{"formula": "FeGdO3 perovskite", "xc": "HSEsol", "theoretical bandgap [eV]": 3.53, "expt.": "band gap = 2.21 eV (powder, UV-vis absorption)"}
{"formula": "B2 TlBr", "case": "structure from r2SCAN with the rVV10 vdW correction", "xc": "CAM-B3LYP", "theoretical bandgap [eV]": 5.01, "expt.": "band gap = 2.68 eV (CsCl type)"}
{"formula": "CeMoO4Cl", "sg": "Pc", "case": "on the r2SCAN+U structure", "xc": "B3LYP", "theoretical bandgap [eV]": 2.88}
{"formula": "Ag8SnSe6", "sg": "Pmn21", "xc": "B3LYP", "remark": "it relaxed far from the starting structure", "theoretical bandgap [eV]": 1.17, "expt.": "optical gap = 0.83 eV (β', 295 K, absorption edge)"}
{"formula": "SbF3", "sg": "Ama2", "xc": "rev-vdW-DF2", "theoretical bandgap [eV]": 4.55, "expt.": "optical gap = 4.3 eV (UV-vis-NIR absorption edge)"}
{"formula": "Bi2WO6 (bismuth tungsten oxide)", "sg": "Pca2_1, No. 29", "xc": "r2SCANh", "theoretical bandgap [eV]": 3.32}
{"formula": "HgCdSBr", "sg": "Cmmm", "xc": "HSEsol", "theoretical bandgap [eV]": 0.00, "expt.": "HgCdSBr (orthorhombic): band gap = 2.41 eV"}
{"formula": "TeI4", "sg": "I41/amd", "xc": "PBE0", "theoretical bandgap [eV]": 3.40}
{"formula": "KCN", "sg": "Pmmn", "xc": "PBE+D3", "theoretical bandgap [eV]": 5.14}
{"formula": "CsGeI3", "sg": "R3m", "xc": "HSE06, corrected for spin-orbit coupling", "theoretical bandgap [eV]": 1.37, "expt.": "band gap = 1.74 eV (300 K, band-edge photoluminescence peak)"}
{"formula": "rock-salt SrO", "case": "with r2SCAN cell and atomic positions", "xc": "HSE06 with spin-orbit coupling", "theoretical bandgap [eV]": 4.77, "expt.": "band gap = 6.0 eV"}
{"formula": "Tl3AsSe3", "sg": "R3m, No. 160", "case": "structure from r2SCAN with the rVV10 vdW correction", "xc": "G0W0 from r2SCAN, plus r2SCAN's shift by spin-orbit coupling", "theoretical bandgap [eV]": 1.25, "expt.": "band gap = 1.3 eV"}
{"formula": "GaCl3 (gallium chloride)", "sg": "C2/m, No. 12", "xc": "vdW-DF-cx", "theoretical bandgap [eV]": 4.10}
{"formula": "Rb3Sb2Br9", "sg": "P-3m1, No. 164", "case": "structure from r2SCAN with the rVV10 vdW correction", "xc": "HSE06", "theoretical bandgap [eV]": 2.33, "expt.": "optical gap = 2.48 eV (at an unstated temperature)"}
{"formula": "InAgCs2Cl6 double perovskite", "sg": "Fm-3m, No. 225", "case": "structure from r2SCAN with the rVV10 vdW correction", "xc": "G0W0 from r2SCAN", "theoretical bandgap [eV]": 3.09}
{"formula": "cubic Mo4GaS8", "xc": "HSE06", "theoretical bandgap [eV]": 0.99}
{"formula": "alpha-quartz GeO2", "sg": "P3_121, No. 152", "xc": "HSEsol", "theoretical bandgap [eV]": 5.56, "expt.": "band gap = 6.6 eV (hexagonal, quartz type)"}
{"formula": "Ba3Dy2P4S16", "sg": "Pbcn", "case": "on the r2SCAN structure", "xc": "CAM-B3LYP", "remark": "4f levels left out", "theoretical bandgap [eV]": 6.32}
{"formula": "Tl2TeI6", "sg": "P2_1/c, No. 14", "xc": "r2SCANh", "theoretical bandgap [eV]": 2.31, "expt.": "optical gap = 1.47 eV (optical)"}
{"formula": "chernovite (YAsO4)", "case": "with r2SCAN cell and atomic positions", "xc": "DD-RSH-CAM with spin-orbit coupling", "theoretical bandgap [eV]": 8.15}
{"formula": "beta-Ge3N4", "sg": "P6_3/m, No. 176", "xc": "HSEsol", "theoretical bandgap [eV]": 3.89}
{"formula": "yellow InCl", "case": "structure from r2SCAN with the rVV10 vdW correction", "xc": "B3LYP", "remark": "it relaxed far from the starting structure", "theoretical bandgap [eV]": 3.19}
{"formula": "carlinite (Tl2S)", "xc": "vdW-DF-cx", "theoretical bandgap [eV]": 0.94, "expt.": "band gap = 1.12 eV (anti-CdI2-type superstructure, optical absorption)"}
{"formula": "α-MgH2", "sg": "P4_2/mnm, No. 136", "case": "with r2SCAN cell and atomic positions", "xc": "DD-RSH-CAM", "theoretical bandgap [eV]": 6.11}
{"formula": "monazite LaPO4", "case": "with r2SCAN cell and atomic positions", "xc": "HSE06", "theoretical bandgap [eV]": 7.49, "expt.": "band gap = 8.7 eV"}
{"formula": "CdBiO2Cl", "sg": "P2_1/m, No. 11", "xc": "PBE0", "theoretical bandgap [eV]": 4.72}
{"formula": "pyrite-type OsS2", "sg": "Pa-3, No. 205", "case": "with r2SCAN cell and atomic positions", "xc": "evGW0", "theoretical bandgap [eV]": 0.46, "expt.": "optical gap = 2.0 eV (300 K, direct)"}
{"formula": "YbKSiS4", "sg": "P2_1, No. 4", "case": "with r2SCAN cell and atomic positions", "xc": "LAK", "theoretical bandgap [eV]": 0.38, "expt.": "YbKSiS4 (monoclinic): band gap = 2.34 eV (single crystal)"}
{"formula": "kagome-staircase V2Ni3O8", "xc": "PBE0", "theoretical bandgap [eV]": 4.82, "expt.": "band gap = 2.29 eV (Kagome staircase, single crystal, 300 K, optical absorption)"}
{"formula": "Pb4V2O21Se6", "sg": "Fdd2, No. 43", "case": "with r2SCAN cell and atomic positions", "xc": "LC-ωPBE", "theoretical bandgap [eV]": 8.86}
{"formula": "K2Au2SnS4 (potassium gold tin sulfide)", "sg": "P-1, No. 2", "case": "structure from r2SCAN with the rVV10 vdW correction", "xc": "HISS", "theoretical bandgap [eV]": 3.10, "expt.": "band gap = 2.78 eV"}
{"formula": "CsSc(SeO3)2", "sg": "Pnma", "case": "on the r2SCAN structure", "xc": "B3LYP", "remark": "it relaxed far from the starting structure", "theoretical bandgap [eV]": 6.20, "expt.": "optical gap = 5.2 eV (298 K, UV-vis diffuse reflectance)"}